DFT results

Au2O(SeO3)2 (space group Pba2, orthorhombic) by HSE → theoretical bandgap energy 3.00 eV
WAlGe (space group F222) by r²SCAN → theoretical bandgap energy 0.00 eV
CsSrAlSe3 (space group Cmcm, orthorhombic) by r2SCAN+rVV10 → theoretical bandgap energy 2.16 eV
NaCuGa2Se4 (space group I-4, tetragonal) by HSE → theoretical bandgap energy 1.80 eV
CoF2 (space group Pnma) by HSE → theoretical bandgap energy 5.12 eV
Ni(OH)2 (space group Cm) by HSE → theoretical bandgap energy 4.95 eV [experimental value: Ni(OH)2 (P-3m1): band gap = 3.5 eV (powder, UV-Vis diffuse reflectance edge)]
MnPa2MoO8 (space group I-4m2, tetragonal) by HSE → theoretical bandgap energy 3.13 eV
K4La3NpSe8 (space group R-3m, rhombohedral) by r2SCAN+rVV10 → theoretical bandgap energy 1.24 eV